krypton (Fm-3m) (under an applied pressure of 3 GPa) was studied in PBEsol+D3, where its hole effective mass (harmonic mean over directions) equals 1.124 mₑ.

Within r²SCAN, Co6NiTa2V2 (P3m1) (-3% biaxial strain in the (0001) plane) is found to have a calculated electronic band gap of 0.00 eV.

Within GGA-PBEsol, YFeCd5 (P4/mmm) (remark: not the ground state) is found to have a calculated electronic band gap of 0.00 eV.

Pt2Pd5 (C2/m) was studied in SevenNet-l3i5 (machine-learned potential) (remark: without LO-TO splitting), where its ω_max(Γ) equals 179 cm-1.

Within r²SCAN0, InGaS3 (R3m) is found to have a calculated Eg^dir of 2.511 eV. In experiments on InGaS3 (P61), the band gap is 2.73 eV (imaging spectroscopic ellipsometry).

ZrGa6 (Fm-3m) was studied in GGA-PBEsol, where its mean atomic volume equals 18.3 Å³/atom.

AgZnInSe3 (Cm) was studied in SOGGA, where its isotropic shear modulus μ (Hill approximation) equals 17.64 GPa, its modulus of elasticity (Hill average) equals 48.09 GPa, its Poisson's ratio (Voigt–Reuss–Hill average) equals 0.363, its longitudinal wave velocity of the polycrystalline aggregate equals 3.781 km/s, its isotropic aggregate VS equals 1.752 km/s and its elastic Debye temperature θD equals 200.2 K.

Within r²SCAN, BaSr2Hg4 (Immm) (under biaxial strain of -1.5% in the (001) plane) is found to have a mean atomic volume of 32.5 Å³/atom.

indium (R-3m) was studied in SOGGA, where its mean density of states in a window of roughly ±0.2 eV centred on EF equals 0.460 states/eV per atom and its average vF equals 12.42 10⁵ m/s.

B4P3As (P3m1) (+2.4% shear strain between [11-20] and [1-100]) was studied in HSE, where its calculated Eg^dir equals 3.072 eV.

Within LDA, Ag9Pt (Pmmm) (remark: doubtful: it includes the strain energy of another functional's geometry) is found to have a heat of formation of 0.04 eV per atom.

Nb2Re2STe7 (P3m1) was studied in rVV10, where its heat of formation equals -0.15 eV per atom.

Within N12, C7H5NO5 (P-1) (+1.5% biaxial strain in the (001) plane, other dimensions held) (remark: doubtful) is found to have a hole effective mass (harmonic mean over directions) of 4.576 mₑ.

PtAgO2 (P2/m) was studied in GGA-PBEsol, where its mean atomic volume equals 13.4 Å³/atom.

Bi2InS4Cl (C2/m) was studied in vdW-DF-cx, where its mean atomic volume equals 23.3 Å³/atom.

FeAlGe (I4mm) was studied in SCAN, where its mean atomic volume equals 12.9 Å³/atom.

Within MACE-MPA-0 (machine-learned potential), PbSiTeO6 (P-6c2) is found to have a stiffness matrix element C44 of 28.09 GPa, a Poisson's ratio (Voigt–Reuss–Hill average) of 0.300, a longitudinal wave velocity of the polycrystalline aggregate of 5.175 km/s, an isotropic aggregate VS of 2.764 km/s and an elastic Debye temperature θD of 385.0 K.

NiCu3 (Pmm2) was studied in r²SCAN, where its reflectivity at 589 nm equals 65.27 %, its refractive index at 589 nm equals 2.193, its imaginary refractive index (589 nm) equals 3.881, its refractive index at 193 nm equals 1.010 and its imaginary refractive index (193 nm) equals 1.731.

Within AM05, Ru2PtNiAl4 (P4mm) is found to have a mean density of states in a window of roughly ±0.2 eV centred on EF of 0.445 states/eV per atom.

Within r²SCAN+D3(BJ), C3H3BrN2O3 (P21/m) (+1% biaxial strain in the (001) plane) is found to have a mean atomic volume of 11.9 Å³/atom.

Within GGA-PBEsol, Ca2NiN2 (C2/m) is found to have a mass density of 3.775 g cm⁻³, an average nearest-neighbour interatomic distance of 2.032 angstrom, a length of lattice vector a of 10.60 angstrom, a lattice constant b of 4.895 angstrom, a c of 6.720 angstrom and an angle between the a and c axes of the conventional cell of 122.6 degrees.

carbon dioxide (P21/c) was studied in GGA-PBEsol (remark: doubtful), where its CBM effective mass equals 1.33 mₑ.

Within GGA-PBEsol, Nb5Pb (Cmmm) ([001]–[100] shear strain: +1.2%) is found to have a calculated electronic band gap of 0.00 eV.

SnBrI (Pnma) (under biaxial strain of +0.5% in the (001) plane) was studied in DD-PBE0, where its calculated Eg^dir equals 3.207 eV.